Calculated properties

Formula & Space group & System & Theory & Remark & Result & measured \\
\hline
rhombohedral Sb & - & - & GGA-PBEsol & - & lowest zone-centre optic mode frequency (negative when imaginary) 88.42 cm^-1 & - \\
NiAs-type NiTe & - & biaxial ε_∥ = +1%, (0001) plane & MACE-MPA-0 (machine-learned potential) & - & lowest zone-centre optic mode frequency (negative when imaginary) 76.64 cm^-1 & - \\
willemite-II Si3N4 & - & P = 16 GPa & PW91 & - & lowest zone-centre optic mode frequency (negative when imaginary) 271.3 cm^-1 & - \\
cubic SrTiO3 & - & - & PET-OMat-S+D3(BJ) (machine-learned potential) & - & lowest zone-centre optic mode frequency (negative when imaginary) -79.94 cm^-1 & - \\
trigonal Se & P3221 & -1.2% biaxial strain in the (0001) plane & MACE-MPA-0+D3(BJ) (machine-learned potential) & doubtful: it relaxed to a cell whose proportions differ from the given one's by over 8% & lowest zone-centre optic mode frequency (negative when imaginary) 85.83 cm^-1 & - \\
B2 CoGa & Pm-3m & -2.4% uniaxial strain along [110] & GGA-PBE & - & lowest zone-centre optic mode frequency (negative when imaginary) 219.7 cm^-1 & - \\
4H-SiC & - & initial space group P63mc, form 1 & GGA-PBEsol & - & lowest zone-centre optic mode frequency (negative when imaginary) 188.5 cm^-1; direction-averaged optical dielectric constant 7.195; orientationally averaged refractive index in the long-wavelength limit 2.682; refractive index difference n_e − n_o 0.058 & electronic permittivity 6.78 (4-layer polytype, along c, fit to measured refractive indices), refractive index 2.712 (4H); SiC (4-layer polytype, P63mc): size of the birefringence 0.0543 (doped, at 584 nm, interference fringes in a prism) \\
Ag1 Al3 Ni1 & P3m1, #156 & - & SevenNet-l3i5 (machine-learned potential) & - & lowest zone-centre optic mode frequency (negative when imaginary) 111.6 cm^-1 & - \\
ZnIn2Se4 & I-4 & - & GGA-PBE & - & lowest zone-centre optic mode frequency (negative when imaginary) 65.29 cm^-1 & - \\
Mo1 W2 & P-3m1, #164 & biaxial ε_∥ = -0.75%, (0001) plane & EAM (force field) & - & lowest zone-centre optic mode frequency (negative when imaginary) 145.1 cm^-1 & - \\
Mo1 Se4 W1 & - & sheet, uniaxial ε = +0.8% along the shortest lattice translation & GFN1-xTB (tight binding) & - & lowest zone-centre optic mode frequency (negative when imaginary) 87.40 cm^-1 & - \\
Hf1 O8 Si2 Zr1 & I-4m2, #119 & +2.4% uniaxial strain parallel to [100] & GGA-PBE & - & lowest zone-centre optic mode frequency (negative when imaginary) 150.7 cm^-1; direction-averaged optical dielectric constant 4.035; orientationally averaged refractive index in the long-wavelength limit 2.009 & - \\